DFT results

Within HSE06+D3, 1T-HfSe2 in No. 164 is found to have a calculated Eg of 1.14 eV. When HfSe2 (P-3m1) is measured, the band gap is 1.13 eV.
Fe2Pd3Ni3 intermetallic in No. 47 was studied in LDA, where its magnetic moment per atom equals 1.14 μ_B/atom.
Within HSE06, Zr3TaNb8 intermetallic in No. 160 is found to have a volume of 19.5 Å³ per atom.
Within GAM, Sr2IrGa2 in C2/m is found to have a formation enthalpy of -0.19 eV/atom.
Within PET-OMAD-S (machine-learned potential), the yttrium palladium copper silicide YPd4Cu2Si in No. 166 is found to have a volume of 14.9 Å³ per atom.
Within MS0, the lead tin zinc sulfide Pb2SnZnS4 in No. 6 is found to have an electron effective mass of 0.55 mₑ.
the lithium ruthenium sulfide LiRuS3 in No. 148 was studied in r2SCAN, where its reflectivity at 589 nm equals 37.75 %, its n(589 nm) equals 1.599, its extinction coefficient at 589 nm equals 1.876, its n(193 nm) equals 1.412 and its extinction coefficient at 193 nm equals 0.933.
Within GLLB-SC, the barium yttrium niobium oxide Ba2YNbO6 in No. 225 (+1% uniaxial strain along [111]) (remark: doubtful) is found to have a hole eff. mass (directional harmonic avg.) of 1.902 mₑ.
Within optB88-vdW, ZrNi3Ge2Si2 in Pm (+1.8% shear strain between [010] and [100]) is found to have a DOS within ~0.2 eV of EF of 0.392 states/eV per atom.
the uranium palladium silicide UPd2Si2 in No. 139 (+1.2% biaxial strain in the (001) plane) was studied in MS1, where its volume equals 16.6 Å³ per atom. In the lab, unstrained UPd2Si2 (I4/mmm) shows a volume of 17.67 Å³/atom (diffraction).
Within HSE06, Zn3P2O8 in P-1 (-0.75% uniaxial strain along [010]) is found to have a calculated Eg of 5.26 eV.
Li2CdGeSe2Te2 in No. 42 was studied in SG4, where its calculated lowest direct band-gap energy E_dir equals 0.561 eV.